HfCl3 (P63/mcm) by DFT-LDA (remark: doubtful) -> density of states within about 0.2 eV of the Fermi level 0.379 states/eV per atom
TiN (#194), cell parameters taken from ZrN by GGA-PBE (remark: doubtful) -> mean Fermi velocity 2.775 10⁵ m/s
K2SeBr6 (Fm-3m), +1% uniaxial strain along [110] by DFT-LDA -> energy relative to the unstrained cell 0.196 meV/atom, uniaxial stress, positive in tension 0.247 GPa
lonsdaleite (C) by RPBE -> hole mass (harmonic mean over directions) 0.456 m_e; vs lab value: C (diamond, Fd-3m): hole mass 1.1 m_e (300 K)
InBNP (#156) by GGA-PBEsol -> elastic constant C44 48.85 GPa, Poisson's ratio (Hill average) 0.263, longitudinal speed of sound in a polycrystal 6.793 km/s, transverse speed of sound in a polycrystal 3.852 km/s, elastic Debye temperature 532.8 K
HfZr₃Si₄ (#6) by optB88-vdW -> density of states within about 0.2 eV of the Fermi level 0.255 states/eV per atom
TiNb₂CN₂ (#187) by GGA-PBEsol -> density of states within about 0.2 eV of the Fermi level 0.676 states/eV per atom, Drude plasma energy (mean over directions) 4.222 eV, Drude plasma energy (in the basal plane) 4.436 eV, Drude plasma energy (along c) 3.757 eV, resistivity times mean free path, ρλ (mean over directions) 9.219 10⁻¹⁶ Ω m², resistivity times mean free path, ρλ (in the basal plane) 8.179 10⁻¹⁶ Ω m²
Zr₃V₂S₂Se₈ (#156) by PBE+D3(BJ) -> volume 21.5 Å³/atom
PtAu (R-3m) by EAM (force field) -> volume 16.0 Å³/atom
HfPtS₄ (#10), +1.5% equibiaxial strain in (100) by PBE+D3(BJ) (remark: without LO-TO splitting) -> highest zone-center phonon frequency 341 cm-1
ZrCl, 2D sheet, biaxial strain ε_∥ = +1.6% by GGA-PBEsol -> work function 3.81 eV
h-BN (P63/mmc) by GFN1-xTB (tight binding) (remark: doubtful) -> hole mass (harmonic mean over directions) 1.250 m_e
Mg₂GeSnO₆ (#9), +1% equibiaxial strain in (100) by r²SCAN+D3(BJ) -> mean electron effective mass 0.39 m_e
cubic perovskite PbZrO₃ by HSE06 hybrid DFT -> theoretical band gap 3.48 eV
InGaPAs (P-4m2) by GFN1-xTB (tight binding) -> volume 24.5 Å³/atom
GeSiS2Se2 (C2), C2 order with 50% unlike pairs by DFT-LDA -> density 3.864 g/cm³, mean distance to the nearest neighbour 2.204 Å, lattice constant a 7.827 Å, lattice constant b 9.064 Å, lattice constant c 7.821 Å, β of the conventional cell 90.05 °
GaSb (Cmcm), on the lattice of InSb by GGA-PBEsol -> mean distance to the nearest neighbour 2.921 Å, mean distance from the Ga site to its 8 nearest neighbours 3.204 Å
HfTiO₄ (#119) by GGA-PBE -> mean electronic relative permittivity 5.387, long-wavelength refractive index (mean over directions) 2.321, birefringence (extraordinary less ordinary index) -0.146; vs lab value: HfTiO4 (orthorhombic, Pbcn): refractive index 2.08 (film, at 550 nm, as deposited, XPS Hf:Ti 0.48:0.52)
Au2NiAg (F-43m), on the lattice of Cu2NiAg by GGA-PBE -> net magnetic moment 0.00 μB/atom
NiCo₅Pd₂ (#156), +1.5% equibiaxial strain in (0001) by MACE-MPA-0 (machine-learned potential) -> energy relative to the unstrained cell 6.171 meV/atom, mean in-plane stress, positive in tension 5.180 GPa
TiTaW₂ (#164), uniaxial strain ∥ [11-20]: +1% by LAK -> density of states within about 0.4 eV of the Fermi level 0.969 states/eV per atom, energy relative to the unstrained cell 0.811 meV/atom, uniaxial stress, positive in tension 1.728 GPa
BeBrCl (#55), uniaxial strain ∥ [001]: -3% by PBE+D3(BJ) -> mean electron effective mass 0.59 m_e
cubic LaAlO3 (Pm-3m), -0.5% biaxial strain in the (001) plane by GGA-PBEsol -> volume 10.6 Å³/atom; vs lab value: unstrained LaAlO3 (Pm-3m): volume 11.08 Å³/atom (diffraction)
Sc₃GaN₄ (#139) by PET-MAD-S 1.6 (machine-learned potential) -> shear modulus (Hill average) 146.0 GPa, Young's modulus (Hill average) 352.5 GPa, elastic constant C11 366.0 GPa, elastic constant C12 96.73 GPa, elastic constant C13 126.1 GPa, elastic constant C33 375.8 GPa